## Zn3Ga3Si2TaO14 (P321)
PBEsol results
computed direct gap E_g,dir: 2.871 eV

## HfZrRh2As2 (P-4m2)
PET-OMat-S (machine-learned potential) results
ΔH_f: -0.98 eV per atom

## Mn2Fe3 (Fmmm)
PBEsol+DMFT results
largest persistent d-electron local moment in the paramagnet: 1.656 Bohr magnetons
instantaneous d-shell moment (maximum over sites): 2.289 Bohr magnetons

## MgSc2ZrO6 (R3)
rigid-ion Morse (force field) results
elastic modulus C44: 90.33 GPa
isotropic Poisson ratio (VRH): 0.299
longitudinal acoustic velocity (polycrystalline average): 8.394 km/s
v_t (polycrystal): 4.497 km/s
θ_D from elastic constants: 656.0 K

## Mg3Cu3S4Te2 (P3m1), at 2 GPa
PET-OMat-S (machine-learned potential) results
remark: without LO-TO splitting
ω_max(Γ): 403 cm^-1

## Zn3In2O6 (R3m)
r²SCAN results
crystallographic density D_x: 6.191 g/cm^3
average distance from each atom to its closest neighbor: 1.998 Å
a-axis length: 3.409 Å
lattice constant c: 41.71 Å
mean first-shell distance ⟨R⟩ for the In site: 2.146 Å

## K4SeSO6 (P3m1), (0001) in-plane biaxial strain of -1%
PBEsol results
static dielectric constant ε_0: 10.0

## CsLaSe2O8 (P-3m1)
BEEF-vdW results
remark: doubtful
m_h* (harmonic average over directions): 3.340 m_e

## IrCo2Ga3 (P4/mmm)
PBEsol results
volume: 12.3 Å³/atom

## WO3 (Pbcn), +1% uniaxial strain along [100]
PBEsol results
remark: without LO-TO splitting
ω_max(Γ): 1064 cm^-1

## RbPtO6Cl (P312), uniaxially strained by -1% along [0001]
r²SCAN results
a-axis length: 4.899 Å
lattice constant c: 6.284 Å
crystallographic density D_x: 5.237 g/cm^3
average distance from each atom to its closest neighbor: 1.864 Å
shortest Pt nearest-neighbour distance: 1.986 Å
longest Pt bond length in the first coordination shell: 1.986 Å

## In5P4Sb (Imm2), (100) in-plane biaxial strain of -2.4%
r²SCAN results
a-axis length: 4.341 Å
b: 20.84 Å
lattice constant c: 5.878 Å
crystallographic density D_x: 5.120 g/cm^3
average distance from each atom to its closest neighbor: 2.548 Å
shortest In nearest-neighbour distance: 2.522 Å

## HfTaNbAu (I4/mmm)
MS1 results
ΔH_f: -0.25 eV per atom

## YSc4GaN6 (Pmmm)
AM05 results
computed band-gap energy: 0.18 eV

## wurtzite ZnTe, (10-10) in-plane biaxial strain of -1.2%
r²SCAN results
strain energy: 2.517 meV atom⁻¹
half-trace of the in-plane stress tensor (compression negative): -1.189 GPa

## Ag2SOH2 (Pmn21)
rev-vdW-DF2 results
CBM effective mass: 1.13 m_e

## Cd4SSeTe2 (P3m1)
PBEsol+D3(BJ) results
ΔH_f: -0.32 eV per atom

## RbF2 (I4/mmm)
PET-OMat-S (machine-learned potential) results
volume: 20.8 Å³/atom

## A-type Y2O3 (P-3m1)
M06-SX results
computed direct gap E_g,dir: 6.348 eV
lab value: Y2O3 (Ia-3): band gap = 5.6 eV (approximate value)

## Pd2Si3 (P63/mmc)
r²SCAN results
ΔH_f: -0.27 eV per atom

## MgHg2Zn2O5 (R3m)
LDA results
remark: doubtful: it includes the strain energy of another functional's geometry
ΔH_f: -1.30 eV per atom

## Zn2PdNi (P4/mmm)
HSE06 results
ΔH_f: -0.47 eV per atom

## BaSrCa2Sb2O (I4mm)
WC results
computed band-gap energy: 0.61 eV

## Rb2LiYF6 (Fm-3m)
HSE06+BSE results
lowest direct exciton binding energy: 1.918 eV
lowest bright exciton energy: 7.678 eV
n at 589 nm including e–h interaction: 1.545

## AlB2P2As (I-4m2), (001) in-plane biaxial strain of +1%
SCAN results
volume: 15.3 Å³/atom

## SiSe2 (Fdd2)
WC results
computed direct gap E_g,dir: 2.170 eV

## tetragonal AgInSe2
HSE06 results
volume: 28.3 Å³/atom
lab value: volume = 27.00 Å³/atom (diffraction)

## Hf2CCd (R3m)
PBEsol results
remark: without LO-TO splitting
ω_max(Γ): 613 cm^-1

## Mg5SSeTe3 (R3m)
HSE06 results
crystallographic density D_x: 3.427 g/cm^3
average distance from each atom to its closest neighbor: 2.625 Å
a-axis length: 4.376 Å
lattice constant c: 53.94 Å
average distance from the Mg site to its 4 nearest neighbors: 2.690 Å

## LaPdMnGe2 (I-4m2), P = 5 GPa
PBEsol+SOC results
net spin moment: 0.71 μ_B/atom

## LaRhBiO6 (P312)
HSE06 results
net spin moment: 0.11 μ_B/atom

## CuPt-ordered GaAlAs2, P = 0.5 GPa
vdW-DF3-opt2 results
volume: 23.1 Å³/atom